Mn3Cu3CdAl5 (P4mm)
functional: DFT (PBEsol)
net magnetic moment μ: 0.55 μB per atom

ordered W0.75Mo0.25Si2 (P2/m)
functional: DFT (PBEsol)
ΔHf: -0.49 eV atom⁻¹

boron monophosphide (BP), 2D form
functional: DFT (r2SCAN)
ionization potential (IP): 5.26 eV

TiMoS4 (Pm)
functional: DFT (LDA)
DOS within ~0.2 eV of EF: 0.586 states/eV per atom

HfSnO4 (P21/m)
functional: DFT (PBE)
ΔHf: -2.52 eV atom⁻¹

cesium hexachlorotungstate(IV) (Cs2WCl6) (Fm-3m), on the lattice of Rb2WCl6
functional: PET-MAD-S 1.6 (machine-learned potential)
isotropic aggregate VP: 2.772 km/s
polycrystalline transverse sound velocity: 1.411 km/s
Debye temperature (elastic): 156.8 K

ordered CuCl0.25I0.75 (Cm), at 0.5 GPa
functional: vdW-DF
hole eff. mass (directional harmonic avg.): 0.737 mₑ

rutile-type tantalum(IV) oxide
functional: LAK
DOS within ~0.2 eV of EF: 0.345 states/eV per atom

cristobalite-type boron orthophosphate (I-4), +1.6% biaxial strain in the (001) plane, other dimensions held
functional: DFT (PBEsol)
E(ε) − E(0): 1.086 meV per atom
average in-plane stress (tensile positive): 1.627 GPa

ScNaSn (F-43m)
functional: DFT (r2SCAN)
DOS within ~0.2 eV of EF: 0.163 states/eV per atom
Fermi velocity averaged over the Fermi surface: 4.460 10⁵ m/s

YInN2 (C2/m), C2/m order
functional: DFT (PBEsol)
theoretical density: 7.125 g/cc
mean nearest-neighbour (NN) spacing: 2.346 Å
cell parameter a: 17.45 Å
lattice parameter b: 3.378 Å
length of lattice vector c: 5.801 Å
β (conventional cell): 108.6 degrees

Sn3SiGe4 (P3m1)
functional: PBE+D3(BJ)
mean atomic volume: 27.2 A^3/atom

Li2NbBiO6 (R-3)
functional: HSE06@PBE
calculated energy gap: 2.69 eV

hcp Cd (P63/mmc), -1.5% biaxial strain in the (10-10) plane
functional: CHGNet 0.3.0 (machine-learned potential)
mean atomic volume: 22.5 A^3/atom
expt.: unstrained Cd (P63/mmc): volume = 21.59 Å³/atom (diffraction)

CoGa2O4 (Fd-3m), -1% uniaxial strain along [110]
functional: DFT (PBE)
remark: doubtful
hole eff. mass (directional harmonic avg.): 3.291 mₑ

Cu2Fe2PAs (P4mm)
functional: DFT (r2SCAN)
net magnetic moment μ: 0.11 μB per atom